Simulation summary

Ba3SrPb2S8 (C2, #5) by r²SCAN => calculated bandgap 1.9 eV
SiGe2P3 (P-1, #2) by SCAN+rVV10 => calculated bandgap 0.2 eV
PbCd3Se4 (I-42m) by r²SCAN => calculated bandgap 1.5 eV
Zn3Pb3Se5Te (P3m1, #156), in the Zn3Hg3Se5Te lattice by r²SCAN => calculated bandgap 0.7 eV
Na2TlInBr4 (P2/m) by HSE => calculated bandgap 3.3 eV
LaAgOS (Cmme), on the lattice of LaAuOS by r²SCAN => calculated bandgap 2.0 eV
MnAsSe4 (P-1, #2) by r2SCAN+SOC => calculated bandgap 0.0 eV
Cu3Au-type NbIr3, (001) biaxial strain, ε = +2.25% by HSE => calculated bandgap 0.0 eV
ordered CdS0.4Te0.6 (I-4m2, #119) by HSE => calculated bandgap 1.4 eV
BaPt2As (I-42d, #122), under an applied pressure of 1 GPa by HISS => calculated bandgap 0.0 eV
Cu4Zn2Sn2Se7S (P1, #1), under an applied pressure of 1.5 GPa by HSE => calculated bandgap 0.8 eV
ordered In0.8Al0.2P (Imm2, #44) by HSE => calculated bandgap 1.8 eV [experimental value: In0.8Al0.2P (P63mc): band gap = 1.8 eV (nanostructure, 300 K, broad cathodoluminescence peak assigned to the shell)]
ordered Sr0.5Ba0.5 (Pm-3m, #221) by DFT-LDA => calculated bandgap 0.0 eV
RbIn2TlSe4 (P-6m2) by HSE => calculated bandgap 1.4 eV
La4Se3SCl4 (Pm, #6) by mTASK => calculated bandgap 2.7 eV
MgSbO2F (P21/m, #11) by HSE => calculated bandgap 4.5 eV
TaNbVSi6 (P2, #3) by BEEF-vdW => calculated bandgap 0.0 eV
Al3N2P (Imm2, #44) by HSE => calculated bandgap 0.5 eV
Ga3Al4P3As4 (R3m, #160), in the In3Al4P3As4 lattice by HSE12s => calculated bandgap 1.5 eV
Rb2LaBiTe4 (P2/m, #10), in the Cs2LaBiTe4 lattice by HISS => calculated bandgap 2.2 eV
OsO2 (P42/mnm), +5.4% shear strain between [110] and [001] by r2SCAN-L => calculated bandgap 0.0 eV
LaZrC (Pmmn) by HSE12s => calculated bandgap 0.0 eV
cubic perovskite BaFeO3, +2.4% (111) biaxial strain, out-of-plane dimension fixed by HSE => calculated bandgap 0.0 eV
Ba2HgP2 (I4/mmm) by HSE => calculated bandgap 0.9 eV